DFT results

* ordered Hf0.5Zr0.5O2 (R-3m): revTPSS mean atomic volume 10.9 Å3/atom
* InAlSe3 (R-3): SevenNet-0 (machine-learned potential) (remark: without LO-TO splitting) highest Γ-point phonon frequency 274 cm^-1
* PtGa4 (Ccce): r2SCAN (remark: doubtful: this method may have relaxed the cell to another structure than the given one) mean atomic volume 18.3 Å3/atom
* Hf2CN (Pmmm): SevenNet-l3i5 (machine-learned potential) mean atomic volume 12.1 Å3/atom
* cubic barium ruthenium trioxide: PBE mean atomic volume 13.2 Å3/atom [experiment: BaRuO3 (R-3m): volume 13.78 Å³/atom (diffraction)]
* ordered HgTe0.5S0.5 (P-4m2), fixed Cd2TeS cell: PBE min. optical phonon freq. at Γ (imag. as negative) 15.63 cm^-1
* ZrSeS (P3m1), fixed SnSeS cell: vdW-DF2 directional harmonic mean hole mass ⟨1/mh*⟩⁻¹ 1.031 mₑ
* NaCl-type strontium monotelluride, biaxial ε∥ = -0.8%, (001) plane: r2SCAN mean atomic volume 37.3 Å3/atom
* PbSrHf2O6 (P4/mmm), at 3 GPa: PBE (remark: without LO-TO splitting) highest Γ-point phonon frequency 780 cm^-1
* CuPt-ordered In0.5Ga0.5As (R3m): MACE-MPA-0 (machine-learned potential) (remark: without LO-TO splitting) highest Γ-point phonon frequency 238 cm^-1
* cubic Mn7CdO12: PBE+U maximum spin magnetic moment on a single atom 4.010 Bohr magnetons
* ordered Si0.5Ge2.5P4 (Pm): PBEsol mean atomic volume 22.2 Å3/atom
* HfV4N5 (I4/m): PBEsol enthalpy of formation -1.36 eV per atom
* BiSbS3 (Immm), at 4 GPa: rev-vdW-DF2 near-Fermi-level density of states (DOS, window half-width ≈ 0.2 eV) 0.329 states/eV per atom
* WS2 (tungsten(IV) sulfide) (P6_3/mmc), biaxially strained by -3% in the (0001) plane, cell otherwise fixed: PBE0 computed band-gap energy 2.09 eV [experiment: unstrained WS2 (2H, P63/mmc): band gap 1.35 eV]
* CoNiSi2 (P2_1), uniaxial [001] strain of -1%: MACE-MPA-0 (machine-learned potential) mean atomic volume 10.9 Å3/atom
* NbTiC2 (R-3m): PBEsol near-Fermi-level density of states (DOS, window half-width ≈ 0.2 eV) 0.321 states/eV per atom, avg. Fermi velocity vF 6.052 10⁵ m/s
* rh-indium sesquioxide: LDA (VWN) (remark: doubtful: it includes the strain energy of another functional's geometry) ΔE relative to Ia-3 23.58 meV atom⁻¹
* TeO3 (R-3c), at 10 GPa: PBE relative volume variation -8.933 %
* Bi2RuVO6 (P4/mmm): r2SCAN (remark: doubtful: the run may have ended in a false, metastable or unconverged electronic or spin state) near-Fermi-level density of states (DOS, window half-width ≈ 0.2 eV) 0.652 states/eV per atom, maximum spin magnetic moment on a single atom 0.001 Bohr magnetons
* geikielite (MgTiO3) (R-3): r2SCAN (remark: doubtful) directional harmonic mean hole mass ⟨1/mh*⟩⁻¹ 2.435 mₑ
* CsVBr3 (P63/mmc), +4.5% biaxial strain in the (10-10) plane, other dimensions held: PBEsol (remark: not the ground state; without LO-TO splitting) highest Γ-point phonon frequency 270 cm^-1
* EuPdPtAs2 (P4/nmm): PBE enthalpy of formation -0.79 eV per atom
* CaCd2ZnO4 (Pm), shear strain of +2.4% between the [010] and [001] directions: HSE06@PBE computed smallest direct gap 2.006 eV